Simulation summary

Q: What does r²SCAN give for a dilute Cu impurity in tetragonal Mo2Si [No. 140]?
A: The heat of solution of Cu is 0.86 eV, the heat of solution of Cu at saturation is 0.86 eV, the change of volume by one atom of Cu is -0.1 Å³ and the excess of the heat at saturation over that from the element is 0.00 eV.

Q: What does r²SCAN give for the (111) surface of LiMg26Se26I [F-43m] (remark: may be polar)?
A: The surface energy is 0.71 J/m².

Task: estimate the r²SCAN result for the (100) face of orthorhombic KInO2 [No. 33].
Answer: ionization potential 4.49 eV

In experiments on Ca2Sb2O7 (Imma), the bulk modulus is 154.6 GPa (295 K, high-pressure X-ray diffraction to 9.23 GPa).
Task: estimate the r²SCAN result for weberite-type Ca2Sb2O7.
Answer: bulk modulus 156 GPa

Q: What does r2SCAN+rVV10 give for the (120) face of tetragonal In8As7NS32 [No. 81]?
A: The surface energy is 0.38 J/m².

Q: What does r²SCAN give for monoclinic V3AuC2 [No. 10]?
A: The calculated band gap is 0.00 eV.

Q: What does r²SCAN give for the (102) face of tetragonal NaCu4Zn5Sn2 [No. 127]?
A: The surface energy is 0.81 J/m².

Q: What does r²SCAN give for cubic Ca2Co20CuB6 [No. 225]?
A: The density is 7.64 g/cm³, the energy above competing phases is 159 meV/atom, the cohesive energy is 4.83 eV/atom and the states at Fermi level is 0.80 per eV per atom.

Task: estimate the r²SCAN result for La15TcO16Se4S8 [Pmm2].
Answer: volume 20.4 Å³ per atom

Q: What does r²SCAN give for ScCo3C [Pm-3m]?
A: The net moment is 0.64 μB per atom.

Q: What does HSE06 give for LiNbO3-type MnTiO3?
A: The calculated band gap is 3.45 eV.

Task: estimate the r²SCAN result for Ba2LaCu3O7 [Pmmm].
Answer: largest atomic moment 0.43 μB, magnetisation 0.00 T, size of the spin polarisation at Fermi level 0.00 % and lead of parallel spins over the best other order -28 meV per magnetic atom

Task: estimate the r²SCAN result for Ba3Ag2 [R-3].
Answer: volume 41.4 Å³ per atom

Q: What does r²SCAN give for the (001) face of orthorhombic Hf3Zr2TaC4N2 [No. 51] (slab: large)?
A: The adsorption energy of O by r2SCAN is -0.64 eV.

Task: estimate the r²SCAN result for the (10-17) face of rhombohedral Zr5CN4 [No. 166].
Answer: surface energy 1.88 J/m²

Q: What does r²SCAN give for V6GeSi [Pm-3]?
A: The shear modulus is 84 GPa and the Young's modulus is 222 GPa.

Q: What does r²SCAN give for orthorhombic ScPtGa [No. 62]?
A: The shear modulus is 37 GPa and the Young's modulus is 103 GPa.

Task: estimate the r2SCANh result for tetragonal Zn16PbSn7Si8P32 [No. 81].
Answer: calculated band gap 1.71 eV

Q: What does r2SCAN+rVV10 give for tetragonal Sr4ThCO4 [No. 139]?
A: The net moment is 0.00 μB per atom.

Q: What does G0W0 from r2SCAN give for SrY2Al2O7 [I4/mmm]?
A: The calculated band gap by G0W0 is 6.33 eV.

Task: estimate the r²SCAN result for trigonal BaAc2Al2TiO9 [No. 156].
Answer: shear modulus 121 GPa and Young's modulus 299 GPa

Q: What does GGA-PBEsol give for rhombohedral CaScSe2 [No. 166]?
A: The energy of formation is -1.84 eV per atom.

Task: estimate the r2SCAN+rVV10 result for the (101) surface of LiBi3O8 [Immm].
Answer: work function 5.62 eV

Q: What does r²SCAN give for rhombohedral ZrTa2Be2C4 [No. 166]?
A: The density is 9.46 g/cm³, the energy above competing phases is 41 meV/atom, the cohesive energy is 7.24 eV/atom and the states at Fermi level is 0.21 per eV per atom.